DFT results

- VLiNBr (P-6m2, No. 187), at 6 GPa: r2SCAN meta-GGA density of states within about 0.2 eV of the Fermi energy 0.222 states/eV per atom, spin polarization P close to the Fermi level 82.77 %, maximum local spin moment 1.032 μ_B
- W4S5Te3 (Cm), -2.4% biaxial strain in the (100) plane: PBE+D3(BJ) lattice constant a 26.75 Å, lattice parameter b 3.201 Å, c 5.483 Å, mass density 9.163 g cm⁻³, mean NN distance 2.469 Å, min. W–1NN distance 2.378 Å
- GeTi3O8 (Pmmm, No. 47), fixed HfTi3O8 cell: GFN1-xTB (tight binding) hole effective mass (harmonic mean over directions) 0.935 m_0
- beta′-ZnAg (Pm-3m): LDA (VWN) density of states within about 0.2 eV of the Fermi energy 0.240 states/eV per atom
- cerium silver copper germanide (CeAgCuGe2) (I-4m2, No. 119), +0.5% (001) biaxial strain: PET-OMat-S (machine-learned potential) volume 19.3 Å^3/atom
- HfSiC2 (P3m1): DFT (PBEsol) (remark: doubtful) one-third of the trace of the high-frequency dielectric tensor 11.70, long-wavelength refractive index n∞ averaged over polarisation directions 3.421
- Pd4GeSi (Pmmn, No. 59), at 6 GPa: r2SCAN meta-GGA density of states within about 0.4 eV of the Fermi energy 0.404 states/eV per atom
- lutetium indium gallium oxide (Lu2InGaO6) (P-6m2, No. 187): DFT (PBE) formation enthalpy -2.67 eV per atom
- tungsten molybdenum oxide (WMoO4) (I-4m2, No. 119), at 5 GPa: DFT (PBEsol) calculated E_gap 0.00 eV
- Ga3P2N, ultrathin sheet: DFT (PBEsol) ionization potential 4.93 eV
- indium monotelluride (C2/m, No. 12), -4.5% biaxial (001) strain at constant perpendicular cell length: PBEsol+D3(BJ) (remark: doubtful: the gap is so narrow that the bands may be crossed or inverted) calculated Eg (direct) 0.242 eV; vs experiment: unstrained InTe (I4/mcm): band gap 0.22 eV (polycrystal, optical absorption)
- Pd3Ag intermetallic (I4/mmm, No. 139): MACE-MPA-0 (machine-learned potential) volume 16.1 Å^3/atom
- SbNbO4 (Cmmm, No. 65): DFT (PBEsol) (remark: doubtful: it includes the strain energy of another functional's geometry) formation enthalpy -1.95 eV per atom
- FeB-type titanium monosilicide, -1% uniaxial strain parallel to [100]: DFT (PBE) lattice constant a 6.470 Å, lattice parameter b 3.660 Å, c 5.015 Å, mass density 4.248 g cm⁻³, mean NN distance 2.489 Å, min. Si–1NN distance 2.408 Å; vs experiment: TiSi (Pnma): a = 6.55, b = 3.64, c = 4.99 Å (published cell of synthetic TiSi, on the paper's own axes); unstrained TiSi (orthorhombic, Pnma): density 4.34 g/cm³ (printed as specific gravity)
- rutile stannic oxide, +3% biaxial (001) strain at constant perpendicular cell length: PBE+D3 (remark: without LO-TO splitting) highest optical phonon frequency at Γ 639 cm^-1; vs experiment: unstrained SnO2 (rutile, P42/mnm): highest zone-centre phonon 776 cm⁻¹ (B2g Raman)
- RhCuAl4 intermetallic (Cmmm, No. 65), at 5 GPa: vdW-DF-C09 calculated E_gap 0.00 eV
- indium monosulfide, ultrathin sheet, -1.5% in-plane biaxial strain: PET-OMat-S (machine-learned potential) (remark: without LO-TO splitting) highest optical phonon frequency at Γ 284 cm^-1
- pyrochlore lanthanum stannate, -1.5% (001) biaxial strain: DFT (PBEsol) mass density 6.919 g cm⁻³, mean NN distance 2.136 Å, min. La–1NN distance 2.304 Å, distance from La to its farthest first-shell neighbor 2.605 Å, (001) out-of-plane strain 1.345 %
- dibarium silicide (Fm-3m, No. 225): SevenNet-l3i5 (machine-learned potential) volume 43.9 Å^3/atom
- scandium orthophosphate (I-4, No. 82): DFT-LDA (remark: without LO-TO splitting) highest optical phonon frequency at Γ 1101 cm^-1
- In2Ga6TeSe7 (P3m1), +5.4% shear strain between [1-100] and [0001]: PET-OMAD-S+D3(BJ) (machine-learned potential) strain energy -0.611 meV/atom, shear stress -0.213 GPa
- SnSiO4 (I4_1md, No. 109), -2.4% (001) biaxial strain: r2SCAN meta-GGA (001) out-of-plane strain 1.418 %
- NbSSe (R3m, No. 160): GFN1-xTB (tight binding) volume 16.4 Å^3/atom
- InAgClBr (Amm2, No. 38), -1% uniaxial strain parallel to [100]: rev-vdW-DF2 volume 27.8 Å^3/atom
- hafnium germanate (Cmmm, No. 65), -2.4% (010) biaxial strain: GW (G₀W₀@LDA) calculated Eg (direct) 4.024 eV
- B2 FeCo (Pm-3m): PBE+rVV10L magnetization M 2.27 μB/atom; vs experiment: saturation moment per atom 2.42 μB (ordered alloy)
- NaLaTi2S6 (Amm2): DFT (PBE) calculated E_gap 0.21 eV
- RhCo2 intermetallic (P-6m2, No. 187), -1% uniaxial strain parallel to [0001]: MACE-MPA-0 (machine-learned potential) strain energy 1.338 meV/atom, σ (uniaxial, tension positive) -3.483 GPa
- V2O5 (Cmmm), on the lattice of Ta2O5: AM05 density of states within about 0.2 eV of the Fermi energy 0.339 states/eV per atom
- magnesium zinc oxide (Mg3ZnO4) (Pmm2, No. 25), -1.5% (010) biaxial strain: DFT (PBEsol) lattice constant a 3.439 Å, lattice parameter b 4.280 Å, c 5.934 Å, mass density 3.846 g cm⁻³, mean NN distance 1.977 Å, min. O–1NN distance 1.970 Å
- Ti2La3N3O4 (I-4m2, No. 119), -4.5% biaxial (001) strain at constant perpendicular cell length: PBE0 calculated Eg (direct) 3.133 eV
- stannite ZnCu2SiTe4 (I-42m, No. 121): PET-MAD-S 1.6 (machine-learned potential) volume 26.7 Å^3/atom